[PET-OMat-S (machine-learned potential)] wurtzite GaN [P63mc]: volume per atom = 11.8 A^3/atom; vs measured: volume = 11.52 Å³/atom (diffraction)
[r²SCAN+D3(BJ)] Br4 Si1 [P21/c], uniaxially strained by +1.5% along [001]: volume per atom = 33.7 A^3/atom; vs measured: unstrained Br4 Si1 (P21/c): volume = 33.91 Å³/atom (147 K, diffraction)
[DFT (PBEsol)] O6 Re1 W1 [P4/mmm]: volume per atom = 13.5 A^3/atom
[PET-OMat-S (machine-learned potential)] As1 In8 N7 [Fmm2]: volume per atom = 17.4 A^3/atom